With PBE, we obtain for La2C3 in I-43d, cubic (+1.6% biaxial strain in the (001) plane) a volume of 18 Å3/atom. When unstrained La2C3 (I-43d) is measured, the volume is 17.14 Å³/atom (diffraction).
Calculations on a sheet of GeO with HSE06 yield a VBM depth below vacuum of 6.3 eV.
With MACE-MPA-0 (machine-learned potential), we obtain for Be3ZnO4 in Amm2 (+0.75% uniaxial strain along [010]) (remark: without LO-TO splitting) a highest optical phonon frequency at Γ of 875 cm-1.
Calculations on Al in P6/mmm, hexagonal with PW91 yield a N(EF) of 0.449 states/eV per atom.
With MACE-MPA-0 (machine-learned potential), we obtain for Al2AsSb in R3m, rhombohedral (-1.5% biaxial strain in the (0001) plane) a strain energy of 4.462 meV atom⁻¹ and an average in-plane stress (tensile positive) of -1.845 GPa.
With PBEsol, we obtain for WMoN2 in P-6m2, hexagonal (P-6m2 order with 12% unlike pairs) a volume of 10 Å3/atom.
Calculations on Au4HfS4 in I-42m, tetragonal with HSE06 yield a computed E_gap of 0.7 eV.
With r2SCAN+rVV10, we obtain for Hf6CN5 in P-3m1, trigonal (+1% uniaxial strain along [1-100]) an electronic DOS in a window of about ±0.4 eV centered on the Fermi energy of 0.264 states/eV per atom.